Computed values

PBEsol run on Nb8Ni2SnSi (space group P422) finished: lattice constant a = 6.250 Å, lattice constant c = 5.050 Å, density = 8.479 g/cm³, mean distance to the nearest neighbour = 2.550 Å
rev-vdW-DF2 run on PtPdSe4 (space group P21/c), -1% uniaxial strain along [001] finished: lattice constant a = 7.860 Å, lattice constant b = 5.787 Å, lattice constant c = 5.861 Å, density = 7.692 g/cm³, mean distance to the nearest neighbour = 2.440 Å, shortest distance from Pt to its first shell of neighbours = 2.449 Å
PBE+U run on Gd2Ru2Al (space group Cmce) finished: lattice constant a = 5.959 Å, lattice constant b = 9.796 Å, lattice constant c = 7.098 Å
PBE run on In2GaAlO6 (space group P-6m2), at 6 GPa finished: lattice constant a = 3.294 Å, lattice constant c = 11.99 Å, density = 6.223 g/cm³, mean distance to the nearest neighbour = 1.963 Å, shortest distance from O to its first shell of neighbours = 1.867 Å, longest distance from O to its first shell of neighbours = 2.185 Å
PBEsol run on corundum-type In2O3, -0.8% biaxial strain in the (0001) plane finished: lattice constant a = 5.474 Å, lattice constant c = 14.68 Å, density = 7.262 g/cm³, mean distance to the nearest neighbour = 2.126 Å, shortest distance from O to its first shell of neighbours = 2.126 Å, longest distance from O to its first shell of neighbours = 2.254 Å [expt.: unstrained In2O3 (α, corundum, R-3c): a = 5.487, c = 14.51 Å, density = 7.3115 g/cm³]
PBE run on AgCuMn2As2 (space group Pm), -0.75% uniaxial strain along [100] finished: lattice constant a = 7.100 Å, lattice constant b = 3.632 Å, lattice constant c = 7.925 Å, density = 7.445 g/cm³, mean distance to the nearest neighbour = 2.498 Å, shortest distance from As to its first shell of neighbours = 2.418 Å
PBE run on ordered Ge1.5Si1.5N4 (space group Imm2), +1% biaxial strain in the (001) plane finished: lattice constant a = 5.736 Å, lattice constant b = 5.760 Å, lattice constant c = 7.990 Å, density = 5.210 g/cm³, mean distance to the nearest neighbour = 1.876 Å, shortest distance from Ge to its first shell of neighbours = 1.877 Å
PBEsol run on SiC (space group P3m1) finished: lattice constant a = 3.087 Å, lattice constant c = 7.841 Å, density = 3.088 g/cm³, mean distance to the nearest neighbour = 1.798 Å, shortest distance from Si to another atom = 1.889 Å [expt.: SiC (α (6H), P63mc): density = 3.2 g/cm³]
PBE run on Bi2InSbTe6, atomically thin sheet finished: lattice constant a = 4.366 Å, lattice constant b = 7.554 Å, mean distance to the nearest neighbour = 3.023 Å, height between the outermost atoms = 7.458 Å
r2SCAN run on Ta3VO10 (space group Pm), at 10 GPa finished: lattice constant a = 3.830 Å, lattice constant b = 3.732 Å, lattice constant c = 12.56 Å, density = 6.973 g/cm³, mean distance to the nearest neighbour = 1.841 Å, shortest distance from V to its first shell of neighbours = 1.604 Å
PBEsol run on In3Ga3N4Sb2 (space group Cm) finished: lattice constant a = 12.76 Å, lattice constant b = 3.469 Å, lattice constant c = 10.24 Å, density = 6.653 g/cm³, mean distance to the nearest neighbour = 2.132 Å, β of the conventional cell = 110.0 °
PBE run on BaSrHfTiO6 (space group Pmmm), -0.75% uniaxial strain along [001] finished: lattice constant a = 4.115 Å, lattice constant b = 5.777 Å, lattice constant c = 5.724 Å, density = 6.679 g/cm³, mean distance to the nearest neighbour = 2.178 Å, shortest distance from Ti to its first shell of neighbours = 1.976 Å
PBE run on In2GaAlP4 (space group P3m1), P3m1 order with 40% unlike pairs finished: lattice constant a = 4.040 Å, lattice constant c = 13.33 Å, density = 3.968 g/cm³, mean distance to the nearest neighbour = 2.434 Å
PBEsol run on KLiNb2O6 (space group R32), at 16 GPa finished: lattice constant a = 5.281 Å, lattice constant c = 13.42 Å, density = 5.039 g/cm³, mean distance to the nearest neighbour = 1.998 Å, shortest distance from Nb to its first shell of neighbours = 1.927 Å, longest distance from Nb to its first shell of neighbours = 1.969 Å
r2SCAN+D3(BJ) run on WMo3SeTe7 (space group Pm) finished: lattice constant a = 6.240 Å, lattice constant b = 3.468 Å, lattice constant c = 13.97 Å, density = 7.933 g/cm³, mean distance to the nearest neighbour = 2.711 Å, β of the conventional cell = 91.69 °
PBE+U run on FeNi2TeO6 (space group R3) finished: lattice constant a = 5.232 Å, lattice constant c = 14.10 Å
LDA run on BaBiO2Cl (space group Cmcm) finished: lattice constant a = 5.782 Å, lattice constant b = 12.55 Å, lattice constant c = 5.628 Å, density = 6.728 g/cm³, mean distance to the nearest neighbour = 2.470 Å, shortest distance from O to its first shell of neighbours = 2.176 Å [expt.: a = 5.88, b = 12.945, c = 5.677 Å (single crystal, single-crystal X-ray diffraction, on the paper's own axes)]
PBE+D3(BJ) run on BiTaSe4 (space group P-6m2), +1.5% biaxial strain in the (0001) plane finished: lattice constant a = 3.609 Å, lattice constant c = 13.04 Å, density = 7.964 g/cm³, mean distance to the nearest neighbour = 2.759 Å, shortest distance from Bi to its first shell of neighbours = 2.877 Å, longest distance from Bi to its first shell of neighbours = 2.877 Å
PBE run on ErMn2As2 (space group Cmcm) finished: lattice constant a = 4.062 Å, lattice constant b = 6.938 Å, lattice constant c = 14.45 Å
PBE+D3(BJ) run on WMo3S8 (space group Pmm2), +1.2% biaxial strain in the (010) plane finished: lattice constant a = 3.187 Å, lattice constant b = 12.04 Å, lattice constant c = 5.520 Å, density = 5.709 g/cm³, mean distance to the nearest neighbour = 2.408 Å, shortest distance from W to its first shell of neighbours = 2.406 Å
r2SCAN run on ZrTiN2 (space group P-6m2) finished: lattice constant a = 3.069 Å, lattice constant c = 5.305 Å, density = 6.412 g/cm³, mean distance to the nearest neighbour = 2.194 Å
PBEsol run on Mg2CdZn3Se6 (space group P3m1), +1% biaxial strain in the (11-20) plane finished: lattice constant a = 4.115 Å, lattice constant c = 20.46 Å, density = 4.645 g/cm³, mean distance to the nearest neighbour = 2.493 Å, shortest distance from Zn to its first shell of neighbours = 2.449 Å, longest distance from Zn to its first shell of neighbours = 2.499 Å
PBE+D3(BJ) run on In4Ga4SSe7 (space group P3m1), at 2 GPa finished: lattice constant a = 3.828 Å, lattice constant c = 31.38 Å, density = 5.517 g/cm³, mean distance to the nearest neighbour = 2.526 Å
PBE run on Nb3Mo2CN4 (space group Amm2), +0.75% biaxial strain in the (001) plane finished: lattice constant a = 2.876 Å, lattice constant b = 2.961 Å, lattice constant c = 25.32 Å, density = 8.297 g/cm³, mean distance to the nearest neighbour = 2.218 Å, shortest distance from Mo to its first shell of neighbours = 2.199 Å
r2SCAN run on Ni3Pb2S2 (space group R-3m), -1.5% biaxial strain in the (0001) plane finished: lattice constant a = 5.542 Å, lattice constant c = 13.81 Å, density = 8.876 g/cm³, mean distance to the nearest neighbour = 2.346 Å, shortest distance from S to its first shell of neighbours = 2.170 Å, longest distance from S to its first shell of neighbours = 2.170 Å [expt.: unstrained Ni3Pb2S2 (shandite (β), R-3m): density = 8.867 g/cm³ (298 K, X-ray density); unstrained Ni3Pb2S2 (β, shandite, R-3m): a = 5.576, c = 13.658 Å (298 K, natural specimen, X-ray diffraction)]
LDA run on ordered Sc0.75In0.25N (space group Pm-3m) finished: lattice constant a = 4.479 Å, density = 5.649 g/cm³, mean distance to the nearest neighbour = 2.240 Å, shortest distance from N to its first shell of neighbours = 2.240 Å, longest distance from N to its first shell of neighbours = 2.240 Å
PBE run on PrCoGa (space group Pnma) finished: lattice constant a = 7.414 Å, lattice constant b = 4.591 Å, lattice constant c = 6.800 Å [expt.: a = 6.757, b = 4.598, c = 7.405 Å (diffraction, on the paper's own axes)]
PBEsol run on Tl2VCS (space group P-6m2) finished: lattice constant a = 3.466 Å, lattice constant c = 9.315 Å, density = 8.634 g/cm³, mean distance to the nearest neighbour = 2.451 Å
PBE run on Nb2Mo2Se5S (space group Pm), +1.6% biaxial strain in the (001) plane finished: lattice constant a = 6.689 Å, lattice constant b = 3.424 Å, lattice constant c = 9.125 Å, density = 6.665 g/cm³, mean distance to the nearest neighbour = 2.536 Å, shortest distance from Se to its first shell of neighbours = 2.457 Å
PBEsol run on ScZnAlO4 (space group R3m), -2.4% biaxial strain in the (0001) plane finished: lattice constant a = 3.137 Å, lattice constant c = 25.74 Å, density = 4.572 g/cm³, mean distance to the nearest neighbour = 1.913 Å, shortest distance from Zn to its first shell of neighbours = 1.940 Å, longest distance from Zn to its first shell of neighbours = 1.954 Å
PBE+D3(BJ) run on W2Mo2S7Se (space group Pm) finished: lattice constant a = 5.490 Å, lattice constant b = 3.170 Å, lattice constant c = 12.27 Å, density = 6.789 g/cm³, mean distance to the nearest neighbour = 2.412 Å, β of the conventional cell = 98.54 °
PBE run on Sc2VCrC4 (space group Pmmn) finished: lattice constant a = 3.278 Å, lattice constant b = 9.081 Å, lattice constant c = 5.665 Å